hexagonal close-packed Ti by PBEsol → calculated density 4.752 g/cm³, mean nearest-neighbour (NN) spacing 2.841 Å, a-axis length 2.901 Å, lattice parameter c 4.590 Å, ⟨d⟩ from the Ti site to its 12 NNs 2.871 Å; vs experimental value: density 4.507 g/cm³ (hcp, 293 K), a = 2.95, c = 4.688 Å (A3 (hcp))
zinc-blende InP (space group F-43m), -3% uniaxial strain along [001] by PBEsol → calculated density 4.819 g/cm³, mean nearest-neighbour (NN) spacing 2.537 Å, d_min(In–first shell) 2.537 Å, d_max from In to its first coordination shell 2.537 Å, mean strain normal to the load axis 1.106 %; vs experimental value: unstrained InP (cubic -43m, F-43m): density 4787 kg/m³
TaRe (space group P4/nmm) by PBEsol → calculated density 19.08 g/cm³, mean nearest-neighbour (NN) spacing 2.724 Å, a-axis length 3.161 Å, lattice parameter c 6.397 Å, ⟨d⟩ from the Re site to its 8 NNs 2.732 Å
cubic K3Bi (space group Fm-3m) by PBEsol → calculated density 3.471 g/cm³, mean nearest-neighbour (NN) spacing 3.701 Å, a-axis length 8.547 Å, ⟨d⟩ from the K site to its 8 NNs 3.701 Å; vs experimental value: a = 8.805 Å (BiF3 type); K3Bi (P63/mmc): density 2.98 g/cm³
fluorite-type NbH2 (space group Fm-3m), +1.2% strain applied along the [001] axis by PBEsol → calculated density 6.809 g/cm³, mean nearest-neighbour (NN) spacing 1.959 Å, d_min(Nb–first shell) 1.959 Å, d_max from Nb to its first coordination shell 1.959 Å, mean strain normal to the load axis -0.398 %
ZrNb3C4 (space group Pmmm) by r2SCAN → calculated density 7.445 g/cm³, mean nearest-neighbour (NN) spacing 2.249 Å, a-axis length 3.204 Å, unit-cell parameter b 4.531 Å, lattice parameter c 6.422 Å, ⟨d⟩ from the Nb site to its 6 NNs 2.260 Å
RbO3I (space group R3m) by r2SCAN → calculated density 4.658 g/cm³, mean nearest-neighbour (NN) spacing 2.070 Å, a-axis length 6.391 Å, lattice parameter c 7.872 Å; vs experimental value: density 4.56 g/cm³, a = 4.52 Å (perovskite, pseudocubic one-formula cell)
ScGa3N4 (space group Cm) by PBEsol → calculated density 5.330 g/cm³, mean nearest-neighbour (NN) spacing 1.961 Å, a-axis length 11.91 Å, unit-cell parameter b 3.258 Å, lattice parameter c 5.657 Å, β (conventional cell) 118.3 °
TiHfC2 (space group P4/mmm) by PBEsol → calculated density 9.325 g/cm³, mean nearest-neighbour (NN) spacing 2.228 Å, a-axis length 3.163 Å, lattice parameter c 4.457 Å, ⟨d⟩ from the Hf site to its 6 NNs 2.234 Å
TaW2Nb (space group Pmmm) by PBEsol → calculated density 16.18 g/cm³, mean nearest-neighbour (NN) spacing 2.773 Å, a-axis length 3.199 Å, unit-cell parameter b 4.530 Å, lattice parameter c 4.545 Å, ⟨d⟩ from the Nb site to its 8 NNs 2.776 Å
YNiSb (space group F-43m) by PBEsol → calculated density 7.253 g/cm³, mean nearest-neighbour (NN) spacing 2.716 Å, a-axis length 6.272 Å, ⟨d⟩ from the Y site to its 4 NNs 2.716 Å; vs experimental value: a = 6.312 Å (diffraction)
Zn3CdTe4 (space group P-43m) by PBEsol → calculated density 5.776 g/cm³, mean nearest-neighbour (NN) spacing 2.658 Å, a-axis length 6.175 Å, mean nearest-neighbour (NN) distance of cadmium for a coordination number of 4 2.777 Å, mean nearest-neighbour (NN) distance of zinc for a coordination number of 4 2.641 Å
hexagonal diamond Si by r2SCAN → calculated density 2.318 g/cm³, mean nearest-neighbour (NN) spacing 2.351 Å, a-axis length 3.830 Å, lattice parameter c 6.335 Å, closest interatomic contact involving silicon 2.351 Å; vs experimental value: a = 3.8, c = 6.28 Å (δ-Si, α-La type, decompressed from β-Si); Si (α): density 2.33 g/cm³ (298 K)
TiTaNb2C4 (space group I-4m2) by PBEsol → calculated density 8.942 g/cm³, mean nearest-neighbour (NN) spacing 2.185 Å, a-axis length 4.416 Å, lattice parameter c 8.810 Å, ⟨d⟩ from the Ti site to its 6 NNs 2.194 Å
GaAl2AsP2 (space group P3m1) by PBEsol → calculated density 3.408 g/cm³, mean nearest-neighbour (NN) spacing 2.380 Å, a-axis length 3.912 Å, lattice parameter c 9.580 Å, ⟨d⟩ from the As site to its 4 NNs 2.427 Å
NiAs-type PtBi by PBEsol → calculated density 14.83 g/cm³, mean nearest-neighbour (NN) spacing 2.806 Å, a-axis length 4.364 Å, lattice parameter c 5.487 Å, ⟨d⟩ from the Bi site to its 6 NNs 2.869 Å; vs experimental value: a = 4.315, c = 5.49 Å (NiAs type, powder, 298 K, X-ray diffraction)
TiNbC2 (space group P-3m1) by PBEsol → calculated density 6.177 g/cm³, mean nearest-neighbour (NN) spacing 2.222 Å, a-axis length 3.075 Å, lattice parameter c 5.410 Å, ⟨d⟩ from the Ti site to its 6 NNs 2.213 Å
B2 MgAu (space group Pm-3m), -0.8% uniaxial strain along [001] by PBEsol → calculated density 10.61 g/cm³, mean nearest-neighbour (NN) spacing 2.823 Å, d_min(Mg–first shell) 2.823 Å, d_max from Mg to its first coordination shell 2.823 Å, mean strain normal to the load axis 0.451 %
YScGa2N4 (space group P4mm) by r2SCAN → calculated density 5.906 g/cm³, mean nearest-neighbour (NN) spacing 2.030 Å, a-axis length 3.284 Å, lattice parameter c 8.585 Å, ⟨d⟩ from the Ga site to its 6 NNs 2.221 Å
In2PAs (space group P3m1) by PBEsol → calculated density 5.203 g/cm³, mean nearest-neighbour (NN) spacing 2.572 Å, a-axis length 4.222 Å, lattice parameter c 6.939 Å, ⟨d⟩ from the In site to its 4 NNs 2.591 Å
AlBP2 (space group P-4m2) by PBEsol → calculated density 2.641 g/cm³, mean nearest-neighbour (NN) spacing 2.110 Å, a-axis length 3.469 Å, lattice parameter c 5.212 Å, ⟨d⟩ from the P site to its 4 NNs 2.177 Å
CuPt-ordered InGaAs2 (space group R3m) by PBEsol → calculated density 5.450 g/cm³, mean nearest-neighbour (NN) spacing 2.500 Å, a-axis length 4.156 Å, lattice parameter c 20.43 Å, ⟨d⟩ from the As site to its 4 NNs 2.550 Å
Ti2ZrC3 (space group I4/mmm) by PBEsol → calculated density 5.642 g/cm³, mean nearest-neighbour (NN) spacing 2.136 Å, a-axis length 3.147 Å, lattice parameter c 13.26 Å, ⟨d⟩ from the Zr site to its 6 NNs 2.243 Å
La2C (space group R-3m) by PBEsol → calculated density 6.033 g/cm³, mean nearest-neighbour (NN) spacing 2.558 Å, a-axis length 3.662 Å, lattice parameter c 20.61 Å, ⟨d⟩ from the La site to its 3 NNs 2.558 Å